Computed values

| formula | space group | theory | atomic volume [Å³/atom] | measured |
|---|---|---|---|---|
| NaMgRhH6 | F-43m | r²SCAN | 9 | - |
| RbSCN | R3m | r2SCAN+rVV10 | 24 | - |
| B₂O₃ | P6₃/mcm | r2SCAN+rVV10 | 13 | B2O3 (P3121): volume = 9.05 Å³/atom (diffraction) |
| hexagonal La₂O₂S | - | r²SCAN | 20 | volume = 19.70 Å³/atom (diffraction) |
| Na2InSn | P-3m1 | r2SCAN+rVV10 | 27 | - |
| InNa₃SiS₄ | P2₁ | r²SCAN | 25 | - |
| K2SeO3 | P-3 | r²SCAN | 19 | - |
| Y₃Cl₇ | P3m1 | r2SCAN+D4 | 31 | - |
| NaInPb6 | Fm-3m | r²SCAN | 30 | - |
| RbTe | P6₃/mmc | PBE | 47 | - |
| NbAgCl₆ | R3 | r2SCAN+rVV10 | 25 | - |
| SiO₂ | C2/m | r2SCAN+rVV10 | 12 | SiO2 (P3121): volume = 12.58 Å³/atom (diffraction) |
| NbSr₃ON₃ | R3m | r2SCAN+rVV10 | 17 | - |
| NiLa | Cmcm | r²SCAN | 23 | - |
| Mg₂LiRbF₆ | P4/mmm | r²SCAN | 13 | - |
| Ti₂K₆O₇ | P2₁/c | r2SCAN+rVV10 | 19 | volume = 19.16 Å³/atom (diffraction) |
| CaPtP2 | Cmcm | r2SCAN+rVV10 | 19 | - |
| Au₂ZnSiO₄ | P4₂/nnm | r²SCAN | 14 | - |
| MgYb₂F₆ | P2₁/c | r²SCAN | 13 | - |
| CaAsN | Pnma | r²SCAN | 17 | - |
| WNiSiP | P63mc | PBE | 14 | - |
| TcVO₆ | P1 | r²SCAN | 12 | - |
| CuNi3O4 | I4/mmm | r2SCAN+U | 9 | - |
| NiSi | Pmmn | r²SCAN | 11 | NiSi (Pnma): volume = 12.10 Å³/atom (diffraction) |
| SnCs₂F₆ | P3̄m1 | r²SCAN | 19 | - |
| NiAs-type MnSe | - | HSE06 | 20 | MnSe (P63mc): volume = 24.70 Å³/atom (diffraction) |
| SrBC₃N₃ | R3̄c | r²SCAN | 14 | - |
| N2S3O | Cc | r2SCAN+D4 | 18 | - |
| AlNaSiO₄ | P2₁ | r2SCAN+rVV10 | 14 | AlNaSiO4 (P32): volume = 13.44 Å³/atom (300 K, diffraction) |
| Ru₂Y₃Te₂ | R3̄m | r²SCAN | 26 | - |
| ZnRbP | P6₃/mmc | r²SCAN | 26 | - |
| SiSeS | Ima2 | HSE06 | 34 | - |